Calculated properties

Cd1 O3 Sn1 (C2/m) was studied in SevenNet-l3i5 (machine-learned potential), where its E_form equals -1.35 eV atom⁻¹.
Within PW91, B1 MgSe (remark: doubtful: it includes the strain energy of another functional's geometry) is found to have an E_form of -1.33 eV atom⁻¹. In the lab, MgSe (Fm-3m) shows a formation enthalpy of -272 kJ/mol, or -1.41 eV/atom (NaCl type (B1), 298 K).
Ge2 Hf1 Nb1 O8 (P422) was studied in PBEsol, where its E_form equals -2.37 eV atom⁻¹.
Within revPBE, Au1 Cu1 Hf4 (C2/m) (remark: doubtful: it includes the strain energy of another functional's geometry) is found to have an E_form of -0.28 eV atom⁻¹.
Na2 O6 Ti1 W1 (R3) was studied in PBE, where its E_form equals -2.40 eV atom⁻¹.
Within r2SCAN+D3(BJ)-ATM, Hf3 N4 O6 Zr3 (Cm) (remark: doubtful: it includes the strain energy of another functional's geometry) is found to have an E_form of -2.96 eV atom⁻¹.
Within PET-MAD-S 1.6 (machine-learned potential), Al1 As2 Ga2 N1 (I4̄m2) is found to have an E_form of -0.29 eV atom⁻¹.
Within LDA, ThSiO4 (I41/amd) (remark: doubtful: it includes the strain energy of another functional's geometry) is found to have an E_form of -3.75 eV atom⁻¹. In experiments on ThSiO4 (I41/amd), the formation enthalpy is -2118 kJ/mol (by oxide melt solution calorimetry).
C2 N4 Nb1 Ta5 (Imm2) was studied in PBEsol (remark: doubtful: it includes the strain energy of another functional's geometry), where its E_form equals -1.17 eV atom⁻¹.
Within PBE+D3(BJ), a two-dimensional structure of Bi2 Sb4 Te9 (C2/m) (1 ML) is found to have an E_form of -0.07 eV atom⁻¹.
Ga1 In1 S2 (R3m) was studied in PET-OMAD-S+D3(BJ) (machine-learned potential), where its E_form equals -0.63 eV atom⁻¹.
MnFeGe2 (P21) was studied in PBE (remark: doubtful: it includes the strain energy of another functional's geometry), where its E_form equals -0.10 eV atom⁻¹.
Within vdW-DF-cx, Mo3 Se1 Te7 W1 (P3m1) (remark: doubtful: it includes the strain energy of another functional's geometry) is found to have an E_form of -0.21 eV atom⁻¹.
rutile IrO₂ was studied in PBE (remark: doubtful: it includes the strain energy of another functional's geometry), where its E_form equals -0.78 eV atom⁻¹. When it is measured, the formation enthalpy is -250 kJ/mol, or -0.86 eV/atom.
Within LDA, Ge1 Se2 Sn1 (Pmc2₁) is found to have an E_form of -0.28 eV atom⁻¹.
Within MACE-MPA-0 (machine-learned potential), Mo3 Te8 W1 (Pm) (remark: doubtful: it includes the strain energy of another functional's geometry) is found to have an E_form of -0.22 eV atom⁻¹.